First-principles data

HSE run on CaIrO3-type magnesium metasilicate finished: volume = 8.1 Å³ per atom; vs experiment: MgSiO3 (Pbca): volume 10.41 Å³/atom (diffraction)
r²SCAN+rVV10 run on trigonal KBeVO4 (P-3m1) finished: magnetic moment = 0.00 μB per atom
GGA-PBE run on trigonal Ni4O3F2 (P-3m1) finished: largest atomic moment = 1.50 μB, magnetisation = 0.00 T, lead of parallel spins over the best other order = -210 meV per magnetic atom
HSE run on TlBC4N4 (I41/a) finished: calculated band gap = 6.20 eV
r²SCAN run on MgMoO4·H2O (P-1) finished: calculated band gap = 4.58 eV
r²SCAN run on monoclinic Hg2CdS3 (C2) finished: magnetic moment = 0.00 μB per atom
HSE run on monoclinic Y3SiTe6 (P2/m) finished: calculated least direct gap = 1.32 eV
r²SCAN+U run on CoMnO3(OH) (Pc) finished: magnetic moment = 0.00 μB per atom
r²SCAN run on cubic NaMg2Pt (Fm-3m) finished: magnetic moment = 0.00 μB per atom
r²SCAN run on trigonal SrTa2O6 (strontium metatantalate) (P-31m) finished: density = 6.98 g/cm³, energy above competing phases = 36 meV/atom, cohesive energy = 7.12 eV/atom
GGA-PBE run on tetragonal V2Co3RhGa2 (P-4m2) finished: formation energy = -0.33 eV per atom
r²SCAN+U run on orthorhombic Cs3FeO4 (Fmm2) finished: magnetic moment = 0.00 μB per atom
r²SCAN run on monoclinic CuNiO(PO4) (C2/m), element: Li finished: mean voltage of filling it with Li = 3.50 V, capacity on filling it with Li = 57 mAh/g
r²SCAN run on alpha-Al2O3 (R-3c) finished: mean linear thermal expansion at 300 K in the full quasi-harmonic approximation by r2SCAN = 5.7 10⁻⁶/K, share of the positive part of the expansion at 300 K that modes with a negative Grüneisen parameter cancel, by r2SCAN = 0.0 %; vs experiment: linear thermal expansion coefficient 6.7 10⁻⁶/K (alumina substrate)
GGA-PBE run on cubic VFe2Co (Fm-3m) finished: density = 7.85 g/cm³, cohesive energy = 5.14 eV/atom, states at Fermi level = 1.39 per eV per atom
r²SCAN run on Li4CuCl5 (P4/nmm) finished: formation energy = -1.74 eV per atom
r²SCAN+U run on Li4FeO5 (I4/m) finished: volume = 8.3 Å³ per atom
G0W0@r²SCAN run on orthorhombic RhAsS (Pca2_1), start: r²SCAN finished: least direct gap by G0W0 from r2SCAN = 2.24 eV, excess of the least direct gap over the band gap by G0W0 from r2SCAN = 0.33 eV
r²SCAN run on LaNiGeH (Cc) finished: volume = 16.3 Å³ per atom
r²SCAN run on cubic ScIn7 (Fm-3m) finished: shear modulus = 7 GPa, Young's modulus = 21 GPa
rev-vdW-DF2 run on tetragonal RbI2Cl (P4/mmm) finished: density = 3.38 g/cm³, energy above competing phases = 82 meV/atom
r²SCAN+U+rVV10 run on triclinic VO(OH) (vanadium oxyhydroxide) (P-1) finished: largest atomic moment = 1.48 μB, magnetisation = 0.00 T, lead of parallel spins over the best other order = -13 meV per magnetic atom
GGA-PBE run on monoclinic Rb2Mn4S5 (C2/m) finished: density = 3.22 g/cm³, energy above competing phases = 20 meV/atom, cohesive energy = 3.83 eV/atom
r²SCAN run on orthorhombic Cs2MnCrS4 (Imm2) finished: calculated least direct gap = 0.80 eV
r²SCAN run on LiCuS (P-1), no spin finished: formation energy = -0.80 eV per atom
r²SCANh run on monoclinic PbS2O7 (lead pyrosulfate) (C2) finished: calculated least direct gap = 6.29 eV, calculated band gap with spin-orbit coupling = 5.50 eV, density = 3.96 g/cm³
r²SCAN run on monoclinic Ba4CuRuO8 (C2/m) finished: magnetic moment = 0.00 μB per atom
r²SCAN run on hexagonal LuRu3B2 (P6/mmm) finished: bulk modulus = 244 GPa
r²SCAN run on tetragonal K2Hg5 (P4/mbm) finished: volume = 35.0 Å³ per atom
r²SCAN run on rhombohedral LaY2H4 (R-3m) finished: density = 4.83 g/cm³, energy above competing phases = 24 meV/atom, cohesive energy = 3.73 eV/atom, states at Fermi level = 0.32 per eV per atom
GGA-PBE run on cubic Cs3KPd (Pm-3m) finished: formation energy = 0.07 eV per atom
r²SCAN run on rocksalt calcium sulfide (Fm-3m) finished: magnetic moment = 0.00 μB per atom